Calculated properties

orthorhombic NiSi in No. 62, compare: elements
functional: RPBE
V_RPBE: 12.47 Å³ per atom
RPBE formation energy: -0.464 eV/atom
experimental value: volume 12.15 Å³/atom (diffraction), formation enthalpy -89.6 kJ/mol, or -0.464 eV/atom (298 K)

Br2O3 in P1, compare: elements
functional: RPBE
V_RPBE: 32.03 Å³ per atom
RPBE formation energy: 0.312 eV/atom